First-principles data

Task: estimate the r²SCAN result for Sr3LaAs2Te (C2).
Answer: formation energy from the elements -1.51 eV atom⁻¹

Task: estimate the r²SCAN result for orthorhombic scandium germanide ScGe2 (Fddd, no. 70).
Answer: formation energy from the elements -0.42 eV atom⁻¹

Q: What does r²SCAN give for monoclinic silver tantalum oxide AgTaO3 (C2/m, no. 12)?
A: The formation energy from the elements is -2.23 eV atom⁻¹.

Q: What does r2SCAN+rVV10 give for rhombohedral scandium indium tungsten nitride ScIn2W2N4 (R-3m, no. 166)?
A: The formation energy from the elements is -0.84 eV atom⁻¹.

Q: What does r2SCAN+rVV10 give for Cs2F (P63/mmc)?
A: The formation energy from the elements is -1.80 eV atom⁻¹.

Task: estimate the r2SCAN+rVV10 result for orthorhombic BaPtIn intermetallic (Pnma, no. 62).
Answer: formation energy from the elements -0.80 eV atom⁻¹

Task: estimate the r²SCAN result for Sc3Zr4Hg4B12 (P-3m1).
Answer: formation energy from the elements -0.82 eV atom⁻¹

Q: What does r²SCAN give for tetragonal Cd3SiO5 (P42/mcm, no. 132)?
A: The formation energy from the elements is -1.78 eV atom⁻¹.

Q: What does r²SCAN give for hexagonal Ca2Gd3Si3O13 (P63/m, no. 176)?
A: The formation energy from the elements is -3.35 eV atom⁻¹.

Q: What does r²SCAN give for monoclinic indium rhenium oxide InReO4 (C2/c, no. 15)?
A: The formation energy from the elements is -1.58 eV atom⁻¹.

Task: estimate the r²SCAN result for orthorhombic lanthanum niobium oxide LaNb3O9 (P212121, no. 19).
Answer: formation energy from the elements -3.14 eV atom⁻¹

Q: What does r²SCAN give for orthorhombic lanthanum yttrium aluminum oxide LaYAl2O6 (Pmn21, no. 31)?
A: The formation energy from the elements is -3.60 eV atom⁻¹.

Task: estimate the r²SCAN result for orthorhombic indium sulfide In4S3 (Pnnm, no. 58).
Answer: formation energy from the elements -0.59 eV atom⁻¹

Task: estimate the r²SCAN result for orthorhombic RbAlGeO4 (Pna21, no. 33).
Answer: formation energy from the elements -2.47 eV atom⁻¹

Task: estimate the r²SCAN result for ReAlSi (Cmcm).
Answer: formation energy from the elements -0.47 eV atom⁻¹

Task: estimate the r2SCAN+rVV10 result for cubic BaTiO3 (Pm-3m, no. 221).
Answer: formation energy from the elements -3.48 eV atom⁻¹
Measurements on BaTiO3 (P4mm) find a formation enthalpy of -1659.8 kJ/mol (298 K).

Q: What does r²SCAN give for monoclinic palladium germanide Pd5Ge2 (C2/c, no. 15)?
A: The formation energy from the elements is -0.43 eV atom⁻¹.

Task: estimate the r²SCAN result for cubic TmCu4Cd intermetallic (F-43m, no. 216).
Answer: formation energy from the elements -0.28 eV atom⁻¹

Q: What does HSE06+D3 give for Cd4TeSe3 (P-43m)?
A: The formation energy from the elements is -0.62 eV atom⁻¹.

Task: estimate the r²SCAN result for KAcN2H2 (R-3m).
Answer: formation energy from the elements -0.73 eV atom⁻¹

Task: estimate the r²SCAN result for Na3LiNiSn4O12 (P2/m).
Answer: formation energy from the elements -1.68 eV atom⁻¹

Task: estimate the r2SCAN0 result for triclinic erbium silver aluminum oxide Er8AgAl7O24 (P-1, no. 2) (spin-paired calculation).
Answer: formation energy from the elements -3.49 eV atom⁻¹

Task: estimate the r²SCAN result for trigonal Zr6ON6 (P3m1, no. 156).
Answer: formation energy from the elements -2.05 eV atom⁻¹

Q: What does r²SCAN give for cubic neodymium boride NdB6 (Pm-3m, no. 221)?
A: The formation energy from the elements is -0.54 eV atom⁻¹.
In experiments on it, the formation enthalpy is -327 kJ/mol (at 298 K).

Task: estimate the HSEsol result for monoclinic Cd15Zn16AlPTe31 (Cm, no. 8).
Answer: formation energy from the elements -0.55 eV atom⁻¹

Q: What does HSEsol give for monoclinic RbKNaTlF6 (P21, no. 4)?
A: The formation energy from the elements is -2.50 eV atom⁻¹.

Q: What does r2SCAN+rVV10 give for cubic Nb3Sb2Te5 (Pn-3m, no. 224)?
A: The formation energy from the elements is -0.49 eV atom⁻¹.

Task: estimate the r²SCAN result for monoclinic Be2GaPN4 (Pc, no. 7).
Answer: formation energy from the elements -1.04 eV atom⁻¹

Q: What does r2SCAN+rVV10 give for monoclinic LiAlSiTe2Se2 (C2, no. 5)?
A: The formation energy from the elements is -0.70 eV atom⁻¹.

Task: estimate the r²SCAN result for B2 MgPd.
Answer: formation energy from the elements -0.72 eV atom⁻¹

Q: What does r²SCAN give for CsCl-type RuSi?
A: The formation energy from the elements is -0.65 eV atom⁻¹.
Experimentally, RuSi (phase not stated) has a formation enthalpy of -67 kJ/mol (298 K).

Q: What does r²SCAN give for V6CN (P21/c)?
A: The formation energy from the elements is -0.49 eV atom⁻¹.